Hf3Zr5N8 in P-6m2, P-6m2 order with 38% unlike pairs / LDA / average volume per atom 11.4 Å^3/atom
rock-salt scandium monoselenide in Fm-3m, #225 / LDA / c44 27.31 GPa
platinum diselenide (PtSe2), 2D sheet, under an in-plane biaxial strain of +1.5% / r2SCAN / minimum optical phonon frequency ω_min at the Γ point (imaginary modes negative) 174.0 1/cm
Y-Al compound Y3Al2 in P4_2/mnm, #136, +2.4% [001] uniaxial strain / LDA / average volume per atom 24.5 Å^3/atom
ordered Cs0.5K0.5GeBr3 in Pm, #6, -2% [100] uniaxial strain / HSE06@PBE / calculated direct band gap 3.994 eV
CdSiSe2 in P-6m2 / LDA (remark: doubtful) / density of electronic states g(E) within roughly 0.2 eV on either side of the Fermi level 0.075 states/eV per atom
BaSrCaMgSi2O8 in P3m1, #156, -1.5% [0001] uniaxial strain / PBE0@PBE / calculated VBM–CBM gap 7.29 eV
Cs2MnFeS4 in Imm2, -3% biaxial strain in the (001) plane, other dimensions held / optB88-vdW (remark: not the ground state) / maximum site-projected spin moment 2.172 Bohr magnetons
zinc-blende CdSe in F-43m / r2SCAN+rVV10 / isotropic shear modulus μ (Hill approximation) 14.20 GPa / Young's modulus E in the Hill approximation 39.17 GPa / c11 64.41 GPa / c12 49.10 GPa / c44 21.45 GPa; vs observed: CdSe (F-43m): Young's modulus = 53 GPa (film, on GaSb (211)B substrate, nanoindentation); CdSe (P63mc): shear modulus = 15 GPa (polycrystal, 298 K)
α-MnS in Fm-3m, at 6 GPa / PBE (remark: not the ground state) / average volume per atom 15.2 Å^3/atom; vs observed: MnS (Fm-3m) at ambient pressure: volume = 17.82 Å³/atom (diffraction)
ordered Mg0.25Zn0.75O in P3m1, #156, (11-20) plane strained biaxially by -2.4% / PET-OMat-S (machine-learned potential) / average volume per atom 12.1 Å^3/atom
HfNbCrN3 in P3m1, +2% uniaxial strain along [0001], other dimensions held / AM05 / density of electronic states g(E) within roughly 0.2 eV on either side of the Fermi level 0.359 states/eV per atom / DOS spin polarization near EF -5.84 % / maximum site-projected spin moment 2.286 Bohr magnetons
rubidium fluoride (RbF) in F-43m, #216 / GW (G₀W₀@PBE) / calculated direct band gap 8.415 eV; vs observed: RbF (rock salt, Fm-3m): band gap = 10.3 eV (mostly low-temperature values)
gallium phosphate (GaPO4) in I-4, #82, +1.2% [110] uniaxial strain / r2SCAN (remark: doubtful) / harmonic mean of the directional hole effective masses 4.712 mₑ
titanium nickel germanide TiNiGe3 in Cmmm, #65 / PBE / net magnetic moment μ 0.00 μB/atom
Al2SeS in P-6m2, -1.5% biaxial strain in the (0001) plane / PBE+D3(BJ) / minimum optical phonon frequency ω_min at the Γ point (imaginary modes negative) 23.50 1/cm / average high-frequency dielectric constant 6.496 / static refractive index n(0) averaged over directions 2.549 / linear birefringence (e-ray index minus o-ray index) -0.351